DFT results

When orthorhombic Mn5B6 (space group Cmmm) is calculated with r2SCAN, the calculated VBM–CBM gap is 0.00 eV.

When tetragonal Hf3GeO8 (space group I-42m) is calculated with HSE06, the calculated VBM–CBM gap is 6.38 eV.

When monoclinic Ti2In2O7 (space group C2/m) is calculated with DD-r2SCANH with spin-orbit coupling, the calculated VBM–CBM gap is 5.85 eV.

We ran HSE06 on monoclinic W2AgErO8 (space group C2/m) (remark: 4f levels left out) and found that its calculated VBM–CBM gap is 4.59 eV.

When potassium tetrasilicate wadeite is calculated with HSE06, the calculated VBM–CBM gap is 6.72 eV.

We ran r2SCANh on monoclinic silver bismuth tungstate (space group C2/m) and found that its calculated VBM–CBM gap is 3.76 eV.

We ran r2SCAN+U on orthorhombic NiCuGeO4 (space group Imma) and found that its calculated VBM–CBM gap is 0.56 eV.

We ran an optimally tuned hybrid with spin-orbit coupling on I-copper tungsten sulfide (space group I-42m) and found that its calculated VBM–CBM gap is 2.56 eV. Experimentally, it has an optical gap of 2.1 eV (roughly, at an unstated temperature, by diffuse reflectance, on a powder).

When monoclinic Cu2C6N5H4Br (space group Cc) is calculated with HSE06, the calculated VBM–CBM gap is 2.41 eV.

When Cu2TiSe3 (space group C2/m) is calculated with HSE06, the calculated VBM–CBM gap is 0.78 eV.

When HgP (space group R-3m) is calculated with HSE06, the calculated VBM–CBM gap is 0.16 eV.

We ran DD-RSH-CAM with spin-orbit coupling on cubic potassium metatantalate (space group Pm-3m) and found that its calculated VBM–CBM gap is 4.43 eV. Experimentally, it has a band gap of 3.5 eV (powder, diffuse reflectance).